DFT results

[rVV10] dolerophanite (copper oxysulfate): volume = 12.3 A^3/atom; vs expt.: volume 11.94 Å³/atom (diffraction)
[HSE06] chalcopyrite zinc silicon phosphide (I-42d, No. 122), with r2SCAN cell and atomic positions (remark: on the structure from r²SCAN): high-frequency dielectric constant ε_∞ = 8.87; vs expt.: electronic permittivity 9.68 (along c, 300 K, infrared reflectivity)
[r2SCANh] mullite-type Bi2Ga4O9: enthalpy of formation = -1.85 eV atom⁻¹
[r2SCANh] CsLaP4O12 (P21, No. 4): calculated E_g = 7.00 eV
[OFR2] cooperite (platinum(II) sulfide): unit cell dimension a = 3.483 Å, lattice parameter c = 6.099 Å; vs expt.: a = 3.47, c = 6.109 Å (tetragonal)
[LAK] orthoferrite SmFeO3 (remark: 4f moments left out): Fe spin moment = 3.90 Bohr magnetons; vs expt.: ordered moment 3.692 μB (single crystal, for Fe, single-crystal neutron diffraction at 300 K)
[revPBE+D3] NaYbS2 (R-3m, No. 166) (remark: in its own antiferromagnetic order): net magnetic moment μ = 0.00 μ_B/atom; vs expt.: saturation moment per atom 0.4 μB (in a saturating field, in the basal plane, high-field magnetization)
[HSE06+D3] CaI2 (P-3m1): enthalpy of formation = -1.82 eV atom⁻¹; vs expt.: formation enthalpy -537 kJ/mol (298 K)
[r2SCAN+D3] CaZn2P2 (P-3m1, No. 164): enthalpy of formation = -0.86 eV atom⁻¹
[PBE] alpha-beryllium hydride (Ibam, No. 72): isotropic shear modulus = 24.4 GPa, isotropic Young's modulus = 54.1 GPa, polycrystalline Poisson's ratio ν = 0.107, elastic modulus C11 = 41.9 GPa, elastic modulus C12 = -0.4 GPa, elastic modulus C13 = 1.5 GPa
[LDA] potassium tetracyanozincate (K2Zn(CN)4) (Fd-3m, No. 227): unit cell dimension a = 12.144 Å; vs expt.: a = 12.54 Å (spinel)
[r2SCAN+D3] RbCoF3 (Pm-3m): Co spin moment = 2.59 Bohr magnetons; vs expt.: RbCoF3 (phase not stated): ordered moment 3 μB (for Co, 4.2 K)
[HSE06, corrected for spin-orbit coupling] rock-salt uranium monoxide: enthalpy of formation = -2.61 eV atom⁻¹
[PBE+D3] Ga2Sn2S5 (Pna21, No. 33): unit cell dimension a = 12.356 Å, lattice constant b = 6.211 Å, lattice parameter c = 10.808 Å; vs expt.: a = 12.41, b = 6.22, c = 10.88 Å (diffraction, on the paper's own axes)
[AM05] vacancy-ordered double perovskite rubidium hexabromotellurate (Fm-3m, No. 225): volume = 37.2 A^3/atom
[r2SCAN] Heusler Co2MnSi (Fm-3m, No. 225): net magnetic moment μ = 1.25 μ_B/atom; vs expt.: saturation moment per atom 1.225 μB
[optB88-vdW] CeCu2Si2 (I4/mmm, No. 139): elastic modulus C33 = 180 GPa, elastic modulus C44 = 85.9 GPa, elastic modulus C66 = 62.3 GPa
[HSE06+D3] zinc-blende mercury selenide (F-43m, No. 216): calculated E_g = 0.00 eV; vs expt.: band gap 0.0 eV (zero-gap material)
[PET-OMat, Reuss's bound at 300 K, on a structure that the potential relaxed and DFT didn't] chalcopyrite CuGaTe2 (I-42d): K_0 = 45 GPa; vs expt.: bulk modulus 44 GPa (chalcopyrite)
[r2SCAN] KSb5S8 (Pc): enthalpy of formation = -0.48 eV atom⁻¹
[revPBE+D3] tetragonal scheelite bismuth vanadate: enthalpy of formation = -1.88 eV atom⁻¹
[rVV10] NaCl-type barium oxide: calculated E_g (direct) = 1.98 eV; vs expt.: smallest direct gap 3.98 eV (NaCl type, single crystal, 2 K, direct gap at X point)
[PBE] K3Cr2P3S12 (P21/c, No. 14) (remark: it relaxed far from the starting structure): Cr spin moment = 2.61 Bohr magnetons
[PBE0] LiFePO4 (Pnma): enthalpy of formation = -2.28 eV atom⁻¹; vs expt.: formation enthalpy -1616 kJ/mol (high-temperature drop calorimetry)